Crystal & Space group & Case & Method & Remark & Result & experimental value \\
\hline
wurtzite BAs & - & - & PBEsol & - & cell volume per atom 13.6 A^3/atom & BAs (F-43m): volume 13.63 Å³/atom (diffraction) \\
Cr3Se4 & C2/m & ferromagnetic & LDA & - & cell volume per atom 18.0 A^3/atom & - \\
ordered Mg0.5Zn0.5Se & P63mc & +1.2% biaxial strain parallel to (0001) & PBE0@PBE & - & computed E_g^dir 3.414 eV & - \\
SiF4 & - & freestanding sheet & PBE & doubtful & lowest optical phonon frequency at Γ (imaginary shown as negative) 131.1 cm-1 & - \\
MgZn2S3 & Imm2 & - & PBEsol & - & E_f -1.00 eV atom⁻¹ & - \\
CdSc2PbO6 & P-6m2 & - & LDA & doubtful: it includes the strain energy of another functional's geometry & E_f -2.28 eV atom⁻¹ & - \\
MnPtSe2 & P-3m1 & - & LDA (VWN) & - & net magnetic moment μ 0.00 μB/atom & - \\
ordered ZnS0.5Se0.5 & P3m1 & - & PBE & without LO-TO splitting & top zone-centre optical mode 287 cm-1 & - \\
AuFeHf2F11 & C2/m & - & PBE+U & - & a 9.465 Å; b 7.001 Å; cell parameter along the c axis 7.813 Å; interaxial angle β in the conventional cell 116.0 deg & - \\
TaSe2 & P63/mmc & - & LDA & - & electronic DOS in a window of about ±0.2 eV centered on the Fermi energy 0.788 states/eV per atom & - \\
NbSiC2 & P3m1 & - & PBE & without LO-TO splitting & top zone-centre optical mode 760 cm-1 & - \\
Sn2Si2CGe3 & Amm2 & - & PBEsol & - & E_f 0.34 eV atom⁻¹ & - \\
SiC & P-6m2 & - & LDA & doubtful: it includes the strain energy of another functional's geometry & E_f 0.99 eV atom⁻¹ & SiC (phase not stated): formation enthalpy -66.2 kJ/mol, or -0.343 eV/atom (298 K) \\
Hf4NbN5 & I4/mmm & +3% biaxial strain in the (001) plane & PBEsol & - & cell volume per atom 11.8 A^3/atom & - \\
AuCdSn2 & P-3m1 & -1.5% biaxial strain parallel to (10-10) & PBEsol & - & cell volume per atom 24.2 A^3/atom & - \\
CuAlSe2 & R-3m & - & PBEsol & - & ε_s 10.8 & CuAlSe2 (I-42d): static permittivity 8.28 (in the basal plane, polarised infrared reflectivity) \\